Simulation summary

## InPS4 [I-4], ε_[001] = +3%, uniaxial
PET-OMAD-S (machine-learned potential) results
volume: 24 Å³/atom
experiment: unstrained InPS4 (I-4): volume 23.87 Å³/atom (diffraction)